With a calculation of effective masses (r²SCAN on HSE06+D3's structure, without spin-orbit coupling), we obtain for InBr in P2₁3 a hole mass in the lightest direction of 0.84 mₑ, a hole mass in the heaviest direction of 0.84 mₑ, a density-of-states mass of the holes of 2.07 mₑ, a holes' distance to the next band at their edge of 0.00 eV and a holes' least distance to the next band, among the states near their edge of 0.00 eV.

Experimentally, LiBeAs (P4/nmm) has a volume of 14.57 Å³/atom (diffraction). With rev-vdW-DF2, we obtain for LiBeAs in P4/nmm a volume of 14.3 Å³/atom.

Calculations on Ni₃ZnN in Pm3̄m with r2SCAN meta-GGA yield a magnetic moment of 0.00 μB/atom.

Calculations on SrLaAlO4 in I4mm with r2SCAN meta-GGA yield a formation energy of -3.46 eV/atom.

Calculations on ThPd₃ in Pm3̄m with r²SCAN, from the Fermi surface yield a mean plasma frequency of 1.98 eV.

Calculations on Si₁₂O₂₃ in C2 with r2SCAN meta-GGA yield a volume of 15.2 Å³/atom.

With r2SCAN meta-GGA, we obtain for SnGe2N4 in Fd-3m a formation energy of 0.03 eV/atom.

Calculations on LuOBr in P4/nmm with HSE06 hybrid DFT yield a calculated least direct gap of 5.48 eV.